When unstrained ZrN (NaCl type, Fm-3m) is measured, the band gap is 0 eV (a metal, no gap).
Task: estimate the SCAN result for ZrN (Fm-3m) (on the lattice of NbN).
Answer: calculated bandgap 0.00 eV

Q: What does PBEsol give for GeSiC2 (R3m, no. 160)?
A: The lattice parameter along the a axis is 3.155 Å, the lattice constant c is 15.46 Å, the D_calc is 4.662 g/cc, the mean nearest-neighbour (NN) spacing is 1.905 Å, the distance from germanium to the closest atom in its first coordination shell is 1.948 Å and the d_max from Ge to its first coordination shell is 1.988 Å.

Experiment gives unstrained NaNbO3 (Pbcm) a volume of 11.92 Å³/atom (diffraction).
Task: estimate the PET-OMAD-S+D3(BJ) (machine-learned potential) result for tetragonal NaNbO3 (P4/mbm, no. 127) (+1% equibiaxial strain in (100)).
Answer: mean atomic volume 11.8 Å^3/atom

Task: estimate the PBE result for In2Al2As2SbP (P1, no. 1) (ordered P1 structure with 67% unlike-atom pairs) (remark: doubtful).
Answer: hole effective mass (harmonic mean over directions) 0.123 m0

Q: What does r2SCAN give for a sheet of ZrPtS2Se2 (+1.5% biaxial strain in its plane)?
A: The lowest Γ-point phonon frequency excluding acoustic modes (imaginary reported as negative) is 61.84 cm⁻¹.

Task: estimate the optB86b-vdW result for LuGe2 (Cmmm, no. 65).
Answer: DOS near E_F (about ±0.2 eV) 0.375 states/eV per atom

Q: What does PBEsol give for AuAgCo2In2 (P-6m2) (remark: not the ground state; doubtful)?
A: The DOS near E_F (about ±0.2 eV) is 0.974 states/eV per atom.

Task: estimate the LDA result for Ga2TeSe (P6_3mc, no. 186) (+3% equibiaxial strain in (0001)).
Answer: mean atomic volume 27.2 Å^3/atom

Q: What does SevenNet-0 (machine-learned potential) give for NaCo5O3F5 (Cm, no. 8) (remark: not the ground state)?
A: The lowest Γ-point phonon frequency excluding acoustic modes (imaginary reported as negative) is 67.06 cm⁻¹.

In the lab, unstrained CdS (P63mc) shows an electron mass of 0.2 m_e (0 K).
Task: estimate the PBE result for wurtzite CdS (+4.5% shear, axes [11-20] and [0001]).
Answer: electron effective mass 0.12 m0

Measurements on SiO2 (C2221) find a volume of 15.08 Å³/atom (diffraction).
Q: What does non-SCC DFTB (tight binding) give for orthorhombic tridymite (SiO2) (C222_1, no. 20)?
A: The mean atomic volume is 13.9 Å^3/atom.

Task: estimate the PBEsol result for matlockite-type BaFBr (P4/nmm) (remark: without LO-TO splitting).
Answer: highest optical phonon frequency at Γ 262 cm⁻¹

Q: What does PBE give for Mg2SSe (Cm, no. 8)?
A: The mean atomic volume is 24.9 Å^3/atom.

As measured, ZrC (Fm-3m) has a volume of 12.98 Å³/atom (298 K, diffraction).
Task: estimate the PBEsol result for rock-salt ZrC (Fm-3m).
Answer: mean atomic volume 12.7 Å^3/atom

Task: estimate the PBE result for FeCo3PtNi3 (P-4m2, no. 115) (remark: doubtful: it includes the strain energy of another functional's geometry).
Answer: formation energy from the elements -0.03 eV/atom

Q: What does PBEsol give for GeC (Pnnm) (on the lattice of SiC)?
A: The lowest Γ-point phonon frequency excluding acoustic modes (imaginary reported as negative) is 115.7 cm⁻¹.

Q: What does PET-OMat-S (machine-learned potential) give for V3W4N7 (P3m1, no. 156) (+0.8% [0001] uniaxial strain)?
A: The strain energy per atom is 1.283 meV atom⁻¹ and the uniaxial stress (tension positive) is 5.101 GPa.

Task: estimate the PBE result for a sheet of In4TeSeS2 (remark: doubtful).
Answer: electron affinity (EA) 4.37 eV

Task: estimate the rigid-ion Morse (force field) result for Ca2TiSnO6 (Fm-3m, no. 225) (remark: without LO-TO splitting).
Answer: highest optical phonon frequency at Γ 946 cm⁻¹

Task: estimate the LDA result for ZrS (P6_3/mmc, no. 194) (remark: without LO-TO splitting).
Answer: highest optical phonon frequency at Γ 350 cm⁻¹

Q: What does PET-MAD-S 1.6 (machine-learned potential) give for Co3NiSi8 (Pm-3m, no. 221) (+0.8% [001] uniaxial strain)?
A: The mean atomic volume is 12.6 Å^3/atom.

Task: estimate the GW (G0W0@PBEsol) result for TiSiC2 (P3m1, no. 156) (+1.5% equibiaxial strain in (0001)).
Answer: calculated bandgap 1.72 eV

Q: What does PBE give for In8N7As (Cm, no. 8) (remark: doubtful: the k-mesh, or the interpolation on it, may be too coarse)?
A: The lattice parameter along the a axis is 24.84 Å, the unit-cell edge length b is 3.626 Å, the lattice constant c is 6.400 Å, the D_calc is 6.503 g/cc, the mean nearest-neighbour (NN) spacing is 2.212 Å and the β (conventional cell) is 104.8 deg.

Task: estimate the WC result for HfRu2NiSi4 (Pm) (+1% uniaxial strain along [001]).
Answer: DOS near E_F (about ±0.2 eV) 0.336 states/eV per atom

Task: estimate the PBEsol result for Si3Sb4 (Fd-3m, no. 227).
Answer: formation energy from the elements 0.35 eV/atom

Q: What does PBE give for SrCr2As2 (I4/mmm, no. 139) (+2.4% [001] uniaxial strain)?
A: The mean atomic volume is 20.3 Å^3/atom.

Task: estimate the PBEsol result for H2CdSiO4 (Pm).
Answer: mean atomic volume 8.2 Å^3/atom

Task: estimate the MACE-MPA-0 (machine-learned potential) result for ThB6 (Pm-3m) (+0.8% biaxial strain in the (001) plane) (remark: without LO-TO splitting).
Answer: highest optical phonon frequency at Γ 1315 cm⁻¹

Task: estimate the rVV10 result for PtTiMo2Te8 (Pmm2).
Answer: formation energy from the elements -0.18 eV/atom

Q: What does HSE06 give for Ga2TeS (P-6m2, no. 187) (+0.75% equibiaxial strain in (0001))?
A: The calculated bandgap is 0.67 eV.

Task: estimate the PBEsol result for K4ZnP2 (C222_1, no. 20) ((001)-plane biaxial strain: +4.5%, cell clamped out of plane).
Answer: calculated bandgap 0.94 eV

Task: estimate the PBE result for CaPbTe2 (P4/mmm) (+1.6% biaxial strain in the (001) plane).
Answer: electron effective mass 0.14 m0